Simulation summary

* face-centered cubic Au, under an applied pressure of 6 GPa: PBEsol cell length a 4.040 Å, calculated density 19.84 g cm⁻³, mean nearest-neighbor separation 2.857 Å, d_min(Au–first shell) 2.857 Å, largest Au–ligand distance in the first coordination shell 2.857 Å, volumetric change -3.061 % [observed: Au (fcc, Fm-3m) at ambient pressure: a = 4.08 Å; Au (native gold, Fm-3m) at ambient pressure: density = 19.3 g/cm³]
* LiBGeO4 (I-4), under an applied pressure of 1.5 GPa: PBEsol cell length a 4.488 Å, cell parameter along the c axis 6.867 Å, calculated density 3.706 g cm⁻³, mean nearest-neighbor separation 1.586 Å, d_min(B–first shell) 1.474 Å, largest B–ligand distance in the first coordination shell 1.474 Å [observed: LiBGeO4 (I-4) at ambient pressure: a = 4.508 Å (powder XRD)]
* L12 Ni3Ge (Pm-3m): PBEsol cell length a 3.525 Å, calculated density 9.430 g cm⁻³, mean nearest-neighbor separation 2.492 Å, d_min(Ni–first shell) 2.492 Å, largest Ni–ligand distance in the first coordination shell 2.492 Å [observed: a = 3.556 Å (Cu3Au type)]
* t-ZrO2, +3% strain applied along the [110] axis: PBEsol cell length a 3.628 Å, cell parameter along the c axis 5.159 Å, calculated density 6.030 g cm⁻³, mean nearest-neighbor separation 2.086 Å, d_min(Zr–first shell) 2.086 Å, largest Zr–ligand distance in the first coordination shell 2.086 Å [observed: unstrained ZrO2 (tetragonal, P42/nmc): a = 5.11 Å (face-centred fluorite-type cell), density = 6.1 g/cm³ (theoretical density)]
* hexagonal La2O2S, under an applied pressure of 16 GPa: PBEsol cell length a 3.879 Å, cell parameter along the c axis 6.564 Å, calculated density 6.637 g cm⁻³, mean nearest-neighbor separation 2.433 Å, d_min(S–first shell) 2.874 Å, largest S–ligand distance in the first coordination shell 2.874 Å [observed: La2O2S (A-type rare earth oxide, P-3m1): a = 4.051, c = 6.943 Å; La2O2S (hexagonal, P-3m1) at ambient pressure: density = 5.81 g/cm³]
* bcc In: r²SCAN cell length a 3.764 Å, calculated density 7.153 g cm⁻³, mean nearest-neighbor separation 3.259 Å, average distance between In and its 8 nearest neighbours 3.259 Å [observed: In (A6, I4/mmm): density = 7.31 g/cm³ (298 K)]
* La-Cd compound LaCd (R-3m): r²SCAN cell length a 5.558 Å, cell parameter along the c axis 6.798 Å, calculated density 6.886 g cm⁻³, mean nearest-neighbor separation 3.399 Å, average distance between Cd and its 8 nearest neighbours 3.402 Å
* barium magnesium antimonide (BaMg2Sb2) (P-3m1), (0001) biaxial strain, ε = +1.6%: PBEsol cell length a 4.838 Å, cell parameter along the c axis 7.971 Å, calculated density 4.414 g cm⁻³, mean nearest-neighbor separation 3.014 Å, d_min(Sb–first shell) 2.894 Å, largest Sb–ligand distance in the first coordination shell 2.926 Å [observed: unstrained BaMg2Sb2 (Al2CaSi2 type, P-3m1): density = 4.47 g/cm³ (X-ray density); unstrained BaMg2Sb2 (P-3m1): a = 4.77, c = 8.1 Å (diffraction)]